First-principles data

When Be$_2$PbZnTe$_4$ (P3m1) (same cell size and shape as Be$_2$HgZnTe$_4$) is calculated with PBEsol+U, the lowest ω$_{opt}$(Γ) (< 0 if imaginary) is -28.37 cm-1.

When KAg$_3$TiSe$_4$ (P$\bar{4}$3m) is calculated with r2SCAN meta-GGA (remark: without LO-TO splitting), the highest-frequency Γ mode without LO–TO splitting is 320 cm-1.

When ZrF$_2$ (zirconium difluoride) (R3m) is calculated with PET-MAD-S 1.6+D3(BJ) (machine-learned potential), the V/N is 14.1 Å³ per atom.

We ran EV93 on FrBrCl (C2/m) and found that its calculated band gap is 2.72 eV.

When FeAu$_3$ (I4/mmm) is calculated with SevenNet-l3i5 (machine-learned potential), the elastic stiffness c44 is 47.18 GPa, the Hill-averaged Poisson ratio is 0.408, the v$_L$ (polycrystal) is 3.366 km s⁻¹, the aggregate shear-wave velocity V$_S$ is 1.325 km s⁻¹ and the Debye characteristic temperature from elastic data is 175.5 K.

When MgAu$_3$B (Pm$\bar{3}$m) is calculated with MACE-MPA-0 (machine-learned potential), the heat of formation is -0.02 eV/atom.

We ran r2SCAN meta-GGA on CdHg$_2$Te$_3$ (Cmc2$_1$) and found that its cell parameter a is 13.91 Å, its b is 8.031 Å, its cell length c is 7.616 Å, its density is 6.999 g/cm³ and its mean NN distance is 2.840 Å.

We ran r2SCAN+SOC on Hf$_2$NbAu (P4/mmm) and found that its heat of formation is -0.31 eV/atom.

We ran r2SCAN meta-GGA on LuZr3N4 (Pm-3m) and found that its heat of formation is -2.02 eV/atom.

We ran r2SCAN meta-GGA on Zn2InPN4 (Pmn21) and found that its cell parameter a is 6.389 Å, its b is 5.513 Å, its cell length c is 5.226 Å, its density is 6.000 g/cm³, its mean NN distance is 1.808 Å and its mean bond length at the Zn site for 4-fold coordination is 2.032 Å.

When Ag$_2$ZnSiS$_4$ (Pmn2$_1$) is calculated with DFT (PBEsol), the aggregate shear-wave velocity V$_S$ is 2.224 km s⁻¹ and the Debye characteristic temperature from elastic data is 274.0 K.

We ran r2SCAN meta-GGA on Al$_7$Sn$_3$ (C2/m) (remark: doubtful) and found that its electronic DOS in a window of about ±0.2 eV centered on the Fermi energy is 0.386 states/eV per atom.

When Fe$_2$CoGe (P4/mmm) (-0.5% equibiaxial strain in (100)) is calculated with r2SCAN meta-GGA, the V/N is 12.2 Å³ per atom.

When KCuO (I4/mmm) (+3% biaxial strain in the (001) plane) is calculated with DD-r2SCANH, the calculated minimum direct band gap is 3.931 eV.

We ran MGGAC on ordered Hf$_{0.5}$Zr$_{0.5}$Mo (Fm$\bar{3}$m) (remark: doubtful: the average over energy may be far from the value at the Fermi level itself, and can even change the other way) and found that its electronic DOS in a window of about ±0.2 eV centered on the Fermi energy is 1.702 states/eV per atom.

We ran DFT-LDA on CaSn$_2$Se$_3$ (P$\bar{3}$m1) and found that its heat of formation is -0.96 eV/atom.

When Cd$_2$Zn$_2$SeTe$_3$ (R3m) is calculated with DFT (PBEsol) (remark: without LO-TO splitting), the highest-frequency Γ mode without LO–TO splitting is 195 cm-1.

We ran PET-OMat-S (machine-learned potential) on ordered Sn$_{0.875}$Ge$_{0.125}$ (Cm) (at 2 GPa) (remark: without LO-TO splitting) and found that its highest-frequency Γ mode without LO–TO splitting is 211 cm-1.

We ran vdW-DF-cx on La$_6$InSn$_3$ (Pmm2) and found that its V/N is 32.0 Å³ per atom.

When Li$_2$BaSrSb$_2$ (P$\bar{4}$m2) is calculated with DFT-LDA, the heat of formation is -0.81 eV/atom.

When TiRh2 (Cmmm) (+1% biaxial strain in the (001) plane) is calculated with HSE06 hybrid DFT, the calculated band gap is 0.00 eV.

When V2IrC (R3m) (+1% uniaxial strain along [11-20]) is calculated with DFT (PBEsol) (remark: without LO-TO splitting), the highest-frequency Γ mode without LO–TO splitting is 757 cm-1.

We ran MACE-MPA-0 (machine-learned potential) on CsAg2CeCl6 (R3) (remark: without LO-TO splitting) and found that its highest-frequency Γ mode without LO–TO splitting is 223 cm-1.

When Ga$_3$AlP$_2$Sb$_2$ (R3m) is calculated with DFT-LDA, the elastic stiffness c44 is 35.07 GPa, the Hill-averaged Poisson ratio is 0.263, the empirical-model Hv is 5.719 GPa, the v$_L$ (polycrystal) is 4.988 km s⁻¹, the aggregate shear-wave velocity V$_S$ is 2.830 km s⁻¹ and the Debye characteristic temperature from elastic data is 325.8 K.

We ran MS-PBEl on ScAg$_5$Si (P4/mmm) and found that its V/N is 18.3 Å³ per atom.

When Zr$_3$S$_5$Te (P3m1) (at 1.5 GPa) is calculated with r2SCAN+D3(BJ), the V/N is 23.0 Å³ per atom.

We ran DD-RSH-CAM on ScAl3N4 (Pm) (+3% biaxial strain in the (100) plane) and found that its calculated minimum direct band gap is 4.815 eV.

We ran r2SCAN meta-GGA on ScAg$_2$Al$_3$ (P6/mmm) (same cell size and shape as ScCu$_2$Al$_3$) and found that its electronic DOS in a window of about ±0.2 eV centered on the Fermi energy is 0.251 states/eV per atom.

We ran GW (G₀W₀@HSE06) on Sr4HfGe3O12 (P-1) and found that its calculated band gap is 4.97 eV.

We ran CHGNet 0.3.0 (machine-learned potential) on RbY$_2$InS$_4$ (P$\bar{6}$m2) (+2% equibiaxial strain in (11$\bar{2}$0)) and found that its V/N is 27.7 Å³ per atom.

We ran HSE06+D3 on Sb2S3 (R-3m) and found that its cell parameter a is 3.868 Å, its cell length c is 28.20 Å, its density is 4.630 g/cm³ and its mean NN distance is 2.688 Å. Experimentally, Sb2S3 (Pnma) has a density of 4.6 g/cm³ (293 K).

When beta-beryllium oxide (+1.5% equibiaxial strain in (110)) is calculated with r2SCAN meta-GGA, the calculated band gap is 7.81 eV. When unstrained BeO (wurtzite, P63mc) is measured, the band gap is 10.6 eV.